Computed values

BN (P-6m2), +3% biaxial strain in the (0001) plane / GFN1-xTB (tight binding) / V/N 9.7 A^3/atom; vs measured: unstrained BN (F-43m): volume = 5.91 Å³/atom (diffraction)
molybdenum(IV) sulfide (MoS2), freestanding sheet, +0.75% uniaxial strain along a shortest lattice vector / DFT-PBEsol (remark: without LO-TO splitting) / highest-frequency Γ mode without LO–TO splitting 471 cm⁻¹
SnHfSe2Te2, freestanding sheet / DFT-PBE / density of electronic states g(E) within roughly 0.2 eV on either side of the Fermi level 0.272 states/eV per atom
trigonal AlGa3N4 (P3m1, #156), -0.8% uniaxial strain along [0001] / DFT-PBEsol / unit cell dimension a 3.169 Å / unit cell dimension c 10.20 Å / theoretical density 5.471 g/cm3 / mean distance to the closest neighbouring atom 1.922 Å / minimum distance from Ga to its nearest neighbors 1.935 Å / distance from Ga to its farthest first-shell neighbor 1.952 Å
SnGe7 (P3m1) / PET-OMat-S (machine-learned potential) / heat of formation 0.03 eV atom⁻¹
LaIn3 (Pm-3m) / DFT-PBEsol (remark: doubtful) / Fermi velocity averaged over the Fermi surface 5.815 10⁵ m/s
trigonal caesium hexafluorotitanate (Cs2TiF6) (P-3m1, #164), +1.5% biaxial strain in the (0001) plane / DFT-PBEsol / E_strained − E_unstrained 1.250 meV/atom / ⟨σ∥⟩ (tension positive) 0.737 GPa
monoclinic In3PAsBi (Pm, #6) / MACE-MPA-0 (machine-learned potential) / V/N 31.8 A^3/atom
cubic Li4Nb3Ti (Im-3m, #229), -1% biaxial strain in the (111) plane / MACE-MPA-0 (machine-learned potential) / E_strained − E_unstrained 1.427 meV/atom / ⟨σ∥⟩ (tension positive) -1.556 GPa
CaSe2 (I4/mmm), +3% uniaxial strain along [001] / r²SCAN+rVV10 / V/N 27.2 A^3/atom
monoclinic VNaP2S7 (C2, #5) / DFT-PBE / heat of formation -0.53 eV atom⁻¹
monoclinic SnTi2TaSe8 (P2/m, #10), at 1 GPa / PBE+D3(BJ) / V/N 21.9 A^3/atom
TiSi5C6 (P3m1), +1% uniaxial strain along [11-20] / DFT (LDA) / computed energy band gap 0.89 eV
orthorhombic Sn2Cu2AuAg3 (Amm2, #38) / PBE+D3(BJ) (remark: doubtful: it includes the strain energy of another functional's geometry) / heat of formation 0.00 eV atom⁻¹
tetragonal Hg2SSe (P-4m2, #115), +1% uniaxial strain along [001], other dimensions held / PET-MAD-S 1.6 (machine-learned potential) / lowest q = 0 optical phonon frequency ν_opt (minus sign if imaginary) 24.55 cm⁻¹
orthorhombic NbTa3C4 (Pmmm, #47) / DFT-PBE (remark: doubtful: the k-mesh, or the interpolation on it, may be too coarse) / density of electronic states g(E) within roughly 0.2 eV on either side of the Fermi level 0.317 states/eV per atom
monoclinic SbAlP2 (Cm, #8) / DFT-PBEsol / V/N 23.2 A^3/atom
hexagonal molybdenum monocarbide (MoC) (P6_3/mmc, #194), on the lattice of MoN / SCAN / density of electronic states g(E) within roughly 0.4 eV on either side of the Fermi level 0.331 states/eV per atom
rhombohedral Cu3Pd3Ge2 (R-3m, #166), at 4 GPa / DFT-PBEsol / density of electronic states g(E) within roughly 0.2 eV on either side of the Fermi level 0.407 states/eV per atom
rock-salt lanthanum monoselenide / MACE-MPA-0 (machine-learned potential) / vL (polycrystal) 4.164 km/s / isotropic aggregate VS 2.257 km/s / Debye temperature (elastic) 245.9 K; vs measured: Debye temperature = 231 K (NaCl type, calorimetric, from specific heat at helium temperatures)
tetragonal ZnGeSi2N4 (I-4, #82), -3% uniaxial strain along [001] / MACE-MPA-0 (machine-learned potential) / E_strained − E_unstrained 2.881 meV/atom / longitudinal stress in uniaxial tension (+) or compression (−) -2.609 GPa
orthorhombic MoTi (Cmmm, #65) / rSCAN / density of electronic states g(E) within roughly 0.2 eV on either side of the Fermi level 1.107 states/eV per atom / Fermi velocity averaged over the Fermi surface 4.663 10⁵ m/s
zinc-blende cadmium(II) sulfide, -0.5% biaxial strain in the (001) plane / DFT-PBE / V/N 26.0 A^3/atom; vs measured: unstrained CdS (F-43m): volume = 24.81 Å³/atom (diffraction)
trigonal Hg2AsI (P3m1, #156) / DFT-PBEsol / density of electronic states g(E) within roughly 0.2 eV on either side of the Fermi level 0.307 states/eV per atom / Fermi velocity averaged over the Fermi surface 6.662 10⁵ m/s
trigonal AlGaAs2 (P3m1, #156), P3m1 order with 17% unlike pairs / SevenNet-l3i5 (machine-learned potential) / V/N 23.7 A^3/atom
VSn2 (P6222) / MACE-MPA-0 (machine-learned potential) / V/N 19.9 A^3/atom; vs measured: VSn2 (Fddd): volume = 20.24 Å³/atom (diffraction)
hcp yttrium, -1.2% biaxial strain in the (0001) plane / DFT (r2SCAN) / density of electronic states g(E) within roughly 0.2 eV on either side of the Fermi level 1.904 states/eV per atom / E_strained − E_unstrained 3.130 meV/atom / ⟨σ∥⟩ (tension positive) -1.171 GPa
cubic V4Mn3PbO12 (Im-3, #204) / DFT-PBE / heat of formation -1.98 eV atom⁻¹
Li2Si (R-3m), -1% uniaxial strain along [0001] / MACE-MPA-0 (machine-learned potential) / V/N 16.9 A^3/atom
PtCuAl2 (P4mm) / PET-OMat-S (machine-learned potential) / K0 126 GPa
Sc3AlN4 (P4/mmm) / HSEsol / computed energy band gap 1.02 eV
tetragonal AlGa3Sb4 (P-4m2, #115) / PET-MAD-S 1.6 (machine-learned potential) / heat of formation -0.24 eV atom⁻¹